First-principles data

Formula, Space group, Case, Method, Result, experimental value
W3TeS5, Cm, -, DD-RSH-CAM with spin-orbit coupling, calculated DD-RSH-CAM Eg(min. direct) − Eg(fundamental) 0.23 eV, -
Ca4Th3Sn2As8 (calcium thorium tin arsenide), "R-3m, no. 166", -, r²SCAN+rVV10, shear modulus 42 GPa; modulus of elasticity 102 GPa, -
W2RuN (tungsten ruthenium nitride), "P-6m2, no. 187", -, DFT (r2SCAN), average volume per atom 12.5 Å^3/atom, -
Cs2Sc6GeTe8, P-31m, -, "a learned potential, on slabs that it relaxed and DFT didn't", "⟨γ⟩_Wulff (MLIP-relaxed slabs, not DFT-relaxed) 0.40 J/m2; relative area of the predominant {hkl} family on the equilibrium crystal shape (ECS), from MLIP-optimized slabs without DFT reoptimization 50 %; flatness of the Wulff construction from slabs optimized with a machine-learned interatomic potential and not with DFT 1.61; elongation of the equilibrium crystal shape from slabs relaxed with a machine-learned potential rather than DFT 1; equilibrium morphology sphericity (slabs optimised by ML potential, not by DFT) 0.86", -
NaMg6AlGe3O13(OH)F, P-1, -, DFT (r2SCAN), mass density 3.69 g/cm3; E_compound − E_competing phases 26 meV/atom; cohesive energy 5.14 eV atom⁻¹, -
NbTeSeBr2, "P-1, no. 2", point defect H_i, "the study of a defect (r²SCAN+rVV10, against HSE06's band edges)", defect formation enthalpy at mid-gap EF under the growth conditions most favourable to the defect 1.64 eV, -
MgAl2Se4 (magnesium aluminum selenide), "I-4, no. 82", (100) slab, r²SCAN+rVV10, IP 6.20 eV, -
ZnTaN2, P3m1, -, DFT (r2SCAN), average volume per atom 11.3 Å^3/atom, -
Mg4Zr5, Im-3m, -, "a learned potential, on a structure that the potential relaxed and DFT didn't", "V_MLIP (MLIP-relaxed geometry, not DFT-relaxed) 22.34 Å^3/atom; ΔEf with both energy and relaxation from an ML potential instead of DFT 0.135 eV atom⁻¹; MLP-predicted formation energy with respect to competing phases for a structure relaxed by the MLP only, without DFT 142 meV/atom", -
chalcopyrite copper aluminium disulphide, -, (110) slab, DFT (r2SCAN), surface energy γ 0.64 J/m2, -
YScCu2Zn2P4, P3m1, -, DFT (r2SCAN), average volume per atom 17.0 Å^3/atom, -
Ir3RuCs2SiAs3, "P1, no. 1", -, DFT (r2SCAN), formation energy per atom -0.56 eV atom⁻¹, -
Cu2GeTeSe2, "Imm2, no. 44", (112) slab, DFT (r2SCAN), surface energy γ 0.40 J/m2, -
LaTa2O6 (lanthanum tantalum oxide), "C2/m, no. 12", (40-3) slab, r²SCAN+rVV10, E_vac − EF 2.73 eV, -
intermetallic Ba2Ir9Al9, "Amm2, no. 38", -, r²SCAN+rVV10, elongation ratio of the Wulff shape 1; flatness of the equilibrium crystal habit 1.43; fractional area of the dominant set of symmetry-equivalent faces on the Wulff polyhedron 33 %; mean surface energy of the equilibrium morphology 1.80 J/m2; E_f of a 5 nm nanoparticle -0.578 eV atom⁻¹; sphericity (Wulff construction) 0.92, -
Cu7ScAl6O14 (copper scandium aluminum oxide), "R-3, no. 148", -, HSEsol, mass density 5.14 g/cm3; E_compound − E_competing phases 23 meV/atom, -
TiIr7, Fm-3m, -, DFT (r2SCAN), formation energy per atom -0.41 eV atom⁻¹, -
CoP, Pnma, -, DFT (r2SCAN), average volume per atom 11.3 Å^3/atom, volume = 11.66 Å³/atom (diffraction)
Mo5UY35LaO72, "P1, no. 1", -, DFT (PBEsol), net spin moment 0.00 μB/atom, -
ordered Cs0.5K0.5Si, "C2/c, no. 15", -, r²SCAN+rVV10, net spin moment 0.00 μB/atom, -
RuNbO4 (ruthenium niobium oxide), "P21/c, no. 14", (010) slab, DFT (r2SCAN), surface energy γ 1.43 J/m2, -
Ga13As5O32, "P-1, no. 2", -, r²SCAN+rVV10, average volume per atom 10.0 Å^3/atom, -
cubic Zr2C, Fd-3m, (211) surface, DFT (r2SCAN), surface energy γ 2.32 J/m2, -
divanadium pentoxide, "C2/m, no. 12", (20-1) slab, r²SCAN+U+rVV10, surface energy γ 0.50 J/m2, -